| formula | symmetry | case | method | remark | mean atomic volume [Å³ per atom] | measured |
|---|---|---|---|---|---|---|
| iron monoaluminide | Imma | at 4 GPa | HSE06 | doubtful: the cells may differ in a second way, such as a distortion that only some of them made, so their differences needn't come from the stated change | 13 | FeAl (Pm-3m) at ambient pressure: volume = 12.32 Å³/atom (diffraction) |
| SrCaS2 | P4/mmm | - | PBEsol | - | 25 | - |
| TiCd2 | P6/mmm | - | rMS-RPBEl | - | 20 | - |
| PdSi2 | Fm-3m | - | LDA | - | 16 | - |
| YScCuAg | F-43m | - | rSCAN | - | 21 | - |
| ZrIrGe | P-6m2 | - | rSCAN | - | 17 | - |
| Au3Al | P63/mmc | - | r2SCAN | - | 17 | - |
| WMo8 | I4/mmm | +3.6% biaxial strain in the (100) plane | r2SCAN | - | 16 | - |
| SrCoO6Br | P312 | - | PBEsol | - | 12 | - |
| Sb3PS2Se4 | Cm | - | r2SCAN+D3(BJ) | doubtful: it relaxed to a cell whose proportions differ from the given one's by over 8% | 27 | - |
| lanthanum niobate | F-43m | - | vdW-DF3-opt1 | - | 36 | LaNbO4 (C2/c): volume = 13.85 Å³/atom (diffraction) |
| Ti2SiGe | P2/m | - | PBEsol | - | 15 | - |
| rutile germanium oxide | P42/mnm | - | MS1 | - | 9 | volume = 9.23 Å³/atom (diffraction) |
| paramontroseite vanadium dioxide | - | +2.4% biaxial strain in the (010) plane | r2SCAN+rVV10 | - | 11 | unstrained VO2 (Pnma): volume = 11.21 Å³/atom (diffraction) |
| Y4ZnGa3 | P4/mmm | - | r2SCAN | - | 23 | - |
| PtGeTe | P213 | - | r2SCAN+SOC | - | 21 | - |
| YVCu2Te4 | P2/m | - | optPBE-vdW | - | 27 | - |
| Sr2CaF6 | Immm | - | PBEsol | - | 15 | - |
| B2 PdCu | Pm-3m | - | OFR2 | - | 13 | volume = 13.34 Å³/atom (diffraction) |
| SbAsS2F2 | Pmn21 | - | SevenNet-l3i5+D3(BJ) (machine-learned potential) | doubtful: it relaxed to a cell whose proportions differ from the given one's by over 8% | 17 | - |
| Ti2CoIr2CuGa2 | P-4m2 | - | MACE-MPA-0 (machine-learned potential) | - | 14 | - |
| ScZr2Si | I-4m2 | - | PBEsol | - | 19 | - |
| BaIrNiAg | R3m | - | HSE12+SOC | - | 22 | - |
| LiS8 | P-1 | at 3 GPa | r2SCAN+D3(BJ) | - | 19 | - |
| SrPtAgGe2 | F222 | - | PBEsol | - | 20 | - |
| TiMoIr3Co3 | P-4m2 | - | SevenNet-0 (machine-learned potential) | - | 13 | - |
| CdSnAsSb | Cc | - | SevenNet-0 (machine-learned potential) | - | 33 | - |
| BeIn2SiN4 | I-42m | - | r2SCAN | - | 12 | - |
| Sc2SSeH2 | P-3m1 | - | r2SCAN | - | 13 | - |
| Cu5AuAs2 | I4/mmm | - | PBEsol | - | 24 | - |
| beta-AgMgSb | P4/nmm | - | PBEsol | - | 22 | AgMgSb (I-4c2): volume = 22.27 Å³/atom (diffraction) |
| thallium gallium diselenide | Pmn21 | - | N12 | - | 26 | TlGaSe2 (I4/mcm): volume = 26.01 Å³/atom (diffraction) |